GGA-PBEsol run on SnS (P42/mmc) finished: volume = 25.5 Å³ per atom [experiment: SnS (Pnma): volume 24.31 Å³/atom (diffraction)]
GGA-PBEsol run on GaN, biaxial ε_∥ = +0.75%, (0001) plane finished: volume = 11.5 Å³ per atom [experiment: unstrained GaN (P63mc): volume 11.52 Å³/atom (diffraction)]
PBEsol+D3(BJ) run on stishovite (SiO2) (P42/mnm), +2% uniaxial strain along [110] finished: volume = 7.9 Å³ per atom [experiment: unstrained SiO2 (P42/mnm): volume 7.75 Å³/atom (diffraction)]
PET-OMat-S (machine-learned potential) run on T2-MgAl₂C₂, biaxial ε_∥ = -0.8%, (11-20) plane finished: volume = 11.4 Å³ per atom [experiment: unstrained MgAl2C2 (P-3m1): volume 11.49 Å³/atom (298 K, diffraction)]
PET-OMAD-S (machine-learned potential) run on Ta3InC (Pm-3m) finished: volume = 15.8 Å³ per atom
PET-OMAD-S (machine-learned potential) run on CaZn₂Sb₂ (No. 164) finished: volume = 24.7 Å³ per atom [experiment: volume 25.50 Å³/atom (diffraction)]
GGA-PBE run on TlCl (Fm-3m) finished: volume = 34.7 Å³ per atom [experiment: TlCl (Pm-3m): volume 29.68 Å³/atom (diffraction)]
Stillinger-Weber (force field) run on ordered ZnS₀.₅Te₀.₅ (No. 160), -1% [0001] uniaxial strain finished: volume = 24.1 Å³ per atom
GGA-PBE run on WPtGe₂ (No. 225) finished: volume = 15.5 Å³ per atom
PW91 run on Hf₂TaC₂N (No. 164) finished: volume = 11.9 Å³ per atom
LAK run on zinc blende AlN finished: volume = 10.5 Å³ per atom [experiment: AlN (P63mc): volume 10.43 Å³/atom (diffraction)]
DFT-LDA run on B20 CoSi (P213) finished: volume = 10.3 Å³ per atom
r2SCAN meta-GGA run on InN, biaxial ε_∥ = +3%, (0001) plane finished: volume = 16.1 Å³ per atom [experiment: unstrained InN (P63mc): volume 15.39 Å³/atom (diffraction)]
GGA-PBEsol run on hexagonal Rb₃Sb finished: volume = 47.6 Å³ per atom
GGA-PBEsol run on D022 TaAl3 (I4/mmm), at 3 GPa finished: volume = 15.3 Å³ per atom [experiment: TaAl3 (I4/mmm) at ambient pressure: volume 15.75 Å³/atom (293 K, diffraction)]
PET-OMAD-S (machine-learned potential) run on CsCl-type CaPd (Pm-3m) finished: volume = 20.8 Å³ per atom
PET-OMAD-S (machine-learned potential) run on hexagonal CdTe finished: volume = 34.3 Å³ per atom [experiment: CdTe (F-43m): volume 34.01 Å³/atom (diffraction)]
GGA-PBE run on CuAl3 (Pm-3m) finished: volume = 15.1 Å³ per atom
SevenNet-l3i5 (machine-learned potential) run on HfMoN₂ (No. 187) finished: volume = 11.0 Å³ per atom
PW91 run on wurtzite ZnO (P63mc), -1.5% biaxial strain in the (0001) plane finished: volume = 12.1 Å³ per atom [experiment: unstrained ZnO (P63mc): volume 11.90 Å³/atom (293 K, diffraction)]
GGA-PBE run on InBN₂ (No. 115), biaxial ε_∥ = -1%, (001) plane finished: volume = 10.2 Å³ per atom
GGA-PBEsol run on Ta (Im-3m), -0.75% biaxial strain in the (001) plane finished: volume = 17.6 Å³ per atom [experiment: unstrained Ta (Im-3m): volume 18.01 Å³/atom (diffraction)]
GGA-PBE run on B1 HfC finished: volume = 12.6 Å³ per atom
r2SCAN meta-GGA run on HfPt₂Sn (No. 225) finished: volume = 18.0 Å³ per atom